Calculated properties

RuNiCuAl3 (space group P4mm) was studied in DFT (r2SCAN), where its cell volume per atom equals 12.7 A^3/atom.
Nb2SeS3 (space group P-3m1) was studied in DFT-LDA (remark: doubtful: it includes the strain energy of another functional's geometry), where its formation energy referenced to the P-3m1 phases of NbSe2 and NbS2 equals -0.648 meV per atom.
ordered Cs0.2K0.4Rb0.4F (space group C2/m) (-2% [001] uniaxial strain) was studied in revPBE0, where its calculated band-gap energy equals 8.71 eV.
Within SevenNet-0 (machine-learned potential), Sc4P3Se (space group I4/mmm) is found to have a G_Hill of 47.28 GPa, a VRH Young's modulus of 120.2 GPa, an elastic stiffness coefficient c11 of 185.7 GPa, an elastic stiffness coefficient c12 of 37.16 GPa, an elastic stiffness coefficient c13 of 37.34 GPa and an elastic stiffness coefficient c33 of 192.2 GPa.
ScAu5 (space group P-62m) was studied in DFT (r2SCAN), where its calculated band-gap energy equals 0.00 eV.
Cd3STe2 (space group Imm2) was studied in GW (G0W0@HSE06), where its calculated lowest direct bandgap equals 1.722 eV.
Within DFT-LDA, ordered In0.5Ga0.5S (space group I4/mcm) is found to have a cell volume per atom of 21.3 A^3/atom.
Within PET-OMat-S (machine-learned potential), IrCu2Al (space group F-43m) is found to have a lowest zone-centre optic mode frequency (negative when imaginary) of 139.3 cm-1.
Ag3Pt (space group I4/mmm) was studied in DFT (r2SCAN), where its bulk resistivity × MFP, basal plane equals 11.87 10⁻¹⁶ Ω m² and its ρλ figure of merit for c-axis transport equals 11.80 10⁻¹⁶ Ω m².
Within r2SCAN-L, MgCuAl (space group Imma) is found to have a calculated band-gap energy of 0.00 eV.
beta-PbO2 (space group P42/mnm) (+1.5% uniaxial strain along [100]) was studied in SOGGA (remark: doubtful: the cells may differ in a second way, such as a distortion that only some of them made, so their differences needn't come from the stated change; without LO-TO splitting), where its highest phonon wavenumber at q = 0 (without LO–TO splitting) equals 614 cm-1. In experiments on unstrained PbO2 (P42/mnm), the highest zone-centre phonon is 653 cm⁻¹ (Raman).
Zn4Si (space group Im-3m) was studied in hybrid DFT (HSE06), where its N(E) within ~0.2 eV of EF equals 0.282 states/eV per atom.
Within PET-OMAD-S (machine-learned potential), CaCd2La (space group Fm-3m) (remark: without LO-TO splitting) is found to have a highest phonon wavenumber at q = 0 (without LO–TO splitting) of 152 cm-1.
SrZn5 (space group P6/mmm) was studied in optB88-vdW, where its calculated band-gap energy equals 0.00 eV.
Within PET-OMat-S (machine-learned potential), Rh2O3(II)-type indium(III) oxide (-3% (010) biaxial strain) is found to have a cell volume per atom of 12.4 A^3/atom. Experimentally, unstrained In2O3 (R-3c) has a volume of 12.61 Å³/atom (diffraction).
Within DFT (r2SCAN), NaYAs2O7 (space group C2) (+2% uniaxial strain along [100]) is found to have a cell volume per atom of 14.5 A^3/atom.
Within GFN1-xTB (tight binding), ordered GaP0.4As0.4Sb0.2 (space group I-4m2) (remark: without LO-TO splitting) is found to have a highest phonon wavenumber at q = 0 (without LO–TO splitting) of 319 cm-1.
Within PET-OMat-S (machine-learned potential), rocksalt strontium oxide (space group Fm-3m) (-1.6% (001) biaxial strain) is found to have an E(ε) − E(0) of 5.406 meV per atom and an average in-plane stress (tensile positive) of -3.197 GPa.
LaAgCdSb2 (space group P3m1) was studied in DFT (PBEsol) (remark: doubtful: the cell is unstable against strain in DFT), where its elastic stiffness coefficient c11 equals 104.2 GPa, its elastic stiffness coefficient c12 equals 42.56 GPa, its elastic stiffness coefficient c13 equals 38.84 GPa, its elastic stiffness coefficient c33 equals 87.64 GPa and its elastic stiffness coefficient c44 equals -9.22 GPa.
Within DFT (r2SCAN), Sr3SSe2 (space group P-3m1) is found to have a hole effective mass (harmonic mean over directions) of 0.530 m0.
Sc2NiSb (space group Amm2) was studied in DFT (PBEsol), where its N(E) within ~0.2 eV of EF equals 0.645 states/eV per atom and its avg. Fermi velocity vF equals 2.794 10⁵ m/s.
Within PBEsol+D3, LiSb3O4Br2 (space group Amm2) is found to have a heat of formation of -1.47 eV atom⁻¹.
Within DFT (r2SCAN), LaPdSi (space group I41md) is found to have a cell volume per atom of 22.4 A^3/atom.
Within vdW-DF-cx, ordered Sc0.25In0.5Al0.25N (space group R-3m) (+1.2% (0001) biaxial strain) is found to have a calculated band-gap energy of 1.50 eV.
Within DFT (r2SCAN), BaSrZnAs2 (space group Cmc2_1) is found to have an electron band mass of 0.16 m0.
Within SevenNet-l3i5 (machine-learned potential), magnesium antimonate (MgSb2O6) (space group C2/m) is found to have a G_Hill of 40.37 GPa, a VRH Young's modulus of 106.1 GPa, an isotropic Poisson ratio (VRH) of 0.314, a longitudinal wave velocity of the polycrystalline aggregate of 5.346 km/s, a transverse elastic wave velocity in the polycrystal of 2.784 km/s and a Debye temperature ΘD from the average sound velocity of 395.6 K.
Mg2PbSiP4 (space group I-4) was studied in hybrid DFT (HSE06), where its electron band mass equals 0.36 m0.
Within r2SCAN+rVV10, VNiGa (space group I4mm) is found to have a cell volume per atom of 12.3 A^3/atom.
Within PET-OMAD-S (machine-learned potential), ScNbO4 (space group Pnc2) is found to have a cell volume per atom of 11.6 A^3/atom.
Mg2SnGe2O8 (space group C2/m) was studied in DFT (r2SCAN), where its direction-averaged optical dielectric constant equals 3.374 and its orientationally averaged refractive index in the long-wavelength limit equals 1.837.
Heusler MnCo2Ti (space group Fm-3m) (keeping the MnCo2Sn lattice) was studied in PBEsol+DMFT, where its long-time d-shell moment in the paramagnet (maximum over sites) equals 3.607 μB and its maximum instantaneous local moment of a d shell equals 3.752 μB.
Within PET-MAD-S 1.6 (machine-learned potential), ScPt2Zn3 (space group P6/mmm) is found to have a lowest zone-centre optic mode frequency (negative when imaginary) of -28.32 cm-1.